DFT results

crystal; space group; case; theory; result; experiment
cobaltous chloride; Fd-3m; -; HSE06; computed least direct gap 3.84 eV; CoCl2 (R-3m): optical gap 3.35 eV (single crystal, charge-transfer absorption edge)
MnI2·2H2O; Imm2; -; r2SCAN+rVV10; volume 17 Å³ per atom; -
TiFeGe; Pnma; -; r2SCAN; "density 6.83 g/cm³; energy above competing phases -51 meV/atom; cohesive energy 4.92 eV/atom; states at Fermi level 0.25 per eV per atom"; -
half-Heusler YPdBi; F-43m; -; r2SCAN+rVV10; bulk modulus 90 GPa; -
Eu2InC; Cmcm; -; r2SCAN; "largest atomic moment 6.55 μB; magnetisation 0.00 T; size of the spin polarisation at Fermi level 0.0 %; lead of parallel spins over the best other order -6 meV per magnetic atom"; -
barium thorium oxide; I4/mcm; -; HSE06; computed least direct gap 5.08 eV; -
NaMgBi; Pnma; -; r2SCAN; magnetic moment 0.0 μB per atom; -
CuTaNbS4; P3m1; -; r2SCAN+rVV10; formation energy -1.1 eV per atom; -
perovskite NaOsO3; -; transition: Néel; r2SCAN linear response, mean field; mean-field Néel temperature by linear response 875 K; -
Y2Ni2Sn; P4/mbm; -; r2SCAN; formation energy -0.6 eV per atom; -
Li2UN2; I41/amd; -; PBE; formation energy -0.8 eV per atom; -
LuHfNbO6; Pc; -; HSE06; "computed least direct gap 5.08 eV; density 8.40 g/cm³; energy above competing phases 52 meV/atom"; -
CuSbCl4; I41/a; -; r2SCAN; magnetic moment 0.0 μB per atom; -
RbMn2NTe; I4mm; -; r2SCAN; "largest atomic moment 3.54 μB; magnetisation 0.00 T; lead of parallel spins over the best other order -448 meV per magnetic atom"; -
AsSBr; P21/c; -; r2SCAN+D4; volume 27 Å³ per atom; -
CuCrCl4; P4/mbm; -; r2SCAN+U; volume 31 Å³ per atom; -
Mn2Co2As2N; I4/mmm; -; r2SCAN; magnetic moment 0.0 μB per atom; -
ScHfW6N2; P4mm; -; r2SCAN; bulk modulus 282 GPa; -
BaCu2Sn2; C2/m; compare: mixture; PBEsol; band gap in PBEsol 0.00 eV; -
Mn2CuBe; P4/nmm; -; r2SCAN+rVV10; "largest atomic moment 3.46 μB; magnetisation 0.00 T; size of the spin polarisation at Fermi level 0.0 %"; -
Y6Se11; C222; -; r2SCAN; magnetic moment 0.0 μB per atom; -
TaReOs; Ama2; -; PBE; computed band gap 0.0 eV; -
lithium aluminum ditelluride; P-4m2; -; r2SCAN+rVV10; formation energy -0.8 eV per atom; -
Pd5TlAs; P4/mmm; -; PBE; formation energy -0.3 eV per atom; -